Calculated properties

Measurements on InSb (F-43m) find an ionisation energy of 4.8 eV (sum of gap and electron affinity). According to hybrid DFT (HSE06), the (10-10) surface of wurtzite InSb (P63mc) (11.9 Å film) has an ionization energy of 4.89 eV.
At the DFT (LDA) level, Mo substituting for Cr in HfZr2CrN4 (R3m) (1 in 4) shows a density of states within about 0.4 eV of the Fermi level of 0.346 states/eV per atom, a spin polarisation near the Fermi level of 0.54 %, a net spin moment of the cell of 7.212 μB and a largest spin moment on one atom of 2.152 μB.
According to DFT (PBEsol), the (100) surface of RhO2 (P42/mnm) (4.5 Å film) has a density of states within about 0.2 eV of the Fermi level of 1.053 states/eV per atom.
According to DFT (PBE), TaMo (Cmmm) has a density of states within about 0.2 eV of the Fermi level of 0.671 states/eV per atom and a mean Fermi velocity of 6.888 10⁵ m/s.
At the hybrid DFT (HSE06) level, an Al₅P₂As₂Sb(010) slab (Imm2) (4.0 Å slab) shows an ionization energy of 5.39 eV.
At the mBJ level, the point defect In_Sn in SnGeSeTe (R3m) (1 in every 7 substituted) shows a calculated widest gap near the Fermi level of 0.340 eV and a calculated gap between filled and empty levels of 0.000 eV.
As measured, bulk GeS (Pnma) has a smallest direct gap of 1.6 eV (single crystal, room-temperature absorption). At the HSE06@PBE level, the (11-20) surface of GeS (R3m) (7.5 Å film) shows a calculated smallest direct gap of 1.464 eV.
At the DFT (PBE) level, a SnGe₃(112̄0) slab (R3m) (slab thickness 4.2 Å, H-passivated) shows a distance between the film's outermost nuclei other than H of 2.168 Å and a shortest distance between two atoms other than H of 2.459 Å.